We ran HSE06 on FeB-type HfSi (space group Pnma) and found that its atomic volume is 17 Å³/atom. Experimentally, HfSi (Pnma) has a volume of 16.97 Å³/atom (diffraction).